Calculated properties

compound, symmetry, system, functional, average volume per atom [Å3/atom], expt.
Cu3Au-type CrPt3, -, -, rVV10, 15.4, volume 14.52 Å³/atom (diffraction)
Ti3MoAl2, P4/mmm, -, PET-MAD-S 1.6 (machine-learned potential), 16.1, -
strontium lithium arsenide (SrLiAs), P6_3/mmc, -, optB88-vdW, 24.0, "SrLiAs (Pnma): volume 23.13 Å³/atom (295 K, diffraction)"
KSbO2, C2/c, -, r²SCAN, 18.8, -
GaPO2Se2, P1, -, r²SCAN, 21.3, -
VSn intermetallic, I4/mmm, -, PBEsol, 18.6, -
rubidium sodium indium fluoride (Rb2NaInF6), I4/m, +3.6% biaxial strain in the (110) plane, PET-MAD-S 1.6 (machine-learned potential), 17.1, -
ordered In0.25Ga1.25Al0.5O3, P1, -, HSE06, 10.0, -
Nb6RuSn intermetallic, Pm-3, -, HSE06, 17.5, -
LaRu2Sb2, I4/mmm, -, r²SCAN, 22.0, -
ZrSiC2, R3m, -, PBEsol0, 13.0, -
rubidium cadmium hydride (Rb3CdH5), I4/mcm, -, PET-MAD-S 1.6 (machine-learned potential), 21.1, -